## 6H-Ba3SrTa2O9, F_O defect (5-fold site), site fraction 1/18
r2SCAN meta-GGA results
average distance from the dopant site to its 2 nearest neighbors: 2.410 Å
change in average atomic volume: -0.209 %

## TiPd3Zn2 [#123]
HSE06 hybrid DFT results
remark: doubtful: it includes the strain energy of another functional's geometry
ΔHf: -0.71 eV atom⁻¹

## CoAg2Al2 [I4mm], In substituting for Al (12-fold site), 1 in 10
r2SCAN meta-GGA results
a: 3.014 Å
cell parameter along the c axis: 16.68 Å
average distance from the dopant site to its 12 nearest neighbors: 2.919 Å
change in average atomic volume: 2.200 %

## Ta8V [#139]
HSE06 hybrid DFT results
calculated VBM–CBM gap: 0.00 eV

## HfZrSi2 [#123], (110) facet, thickness t = 5.3 Å
r2SCAN meta-GGA results
surface energy γ: 1.15 J/m²

## Sr2CuO2ClBr [#107], (100) facet, thickness t = 5.9 Å
HSE06 hybrid DFT results
remark: doubtful: it includes the strain energy of another functional's geometry
surface energy γ: 0.91 J/m²

## B2 PdCu [#221], Pt_Cu defect, site fraction 1/16
HSE12 results
remark: doubtful
average DOS within approximately ±0.4 eV of the Fermi level: 0.387 states/eV per atom

## BaMgBiH [P3m1], (11-20) surface, 7.2 Å film
HISS results
calculated VBM–CBM gap: 2.07 eV

## ZnIn2 [#225], Cd_In defect, site fraction 1/16
optPBE-vdW results
remark: doubtful
average DOS within approximately ±0.4 eV of the Fermi level: 0.351 states/eV per atom

## Ga2PBi [#122]
PET-MAD-S 1.6 (machine-learned potential) results
ΔHf: -0.20 eV atom⁻¹

## LaCoC2 [Amm2]
HSE06 hybrid DFT results
remark: doubtful: it includes the strain energy of another functional's geometry
ΔHf: -0.21 eV atom⁻¹

## Hf2ZrCr2N5 [#166]
r2SCAN meta-GGA results
a: 3.135 Å
cell parameter along the c axis: 37.76 Å

## Cd3ZnS2Se2 [#35], V_Cd⁰ defect (site 1 of 2), relative to the pure elements, supercell of 32 atoms
PET-MAD-S 1.6 (machine-learned potential) results
ΔEf: 3.65 eV

## CrPt3 [#194]
DFT (PBEsol) results
elastic stiffness constant C13: 195.3 GPa
elastic stiffness constant C33: 369.2 GPa
elastic stiffness constant C44: 54.10 GPa
maximum phonon frequency at Γ (simulation cell): 205.8 cm^-1
max. atomic spin moment ms: 2.405 μ_B
polycrystalline Poisson's ratio ν (Hill average): 0.359
lab value: CrPt3 (Pm-3m): ordered moment 2.88 μB (for Cr, polarized neutron diffraction)

## Cs2Ag2HfSe4 [C222], Sc substituting for Hf, 1 in 4
r2SCAN meta-GGA results
a: 6.326 Å
unit-cell edge length b: 14.50 Å
cell parameter along the c axis: 6.314 Å
average distance from the dopant site to its 4 nearest neighbors: 2.566 Å
change in average atomic volume: -0.118 %

## Pd9Ag2Sn [#123], He_i⁰ defect, relative to the pure elements, supercell of 24 atoms
SevenNet-l3i5 (machine-learned potential) results
ΔEf: 1.74 eV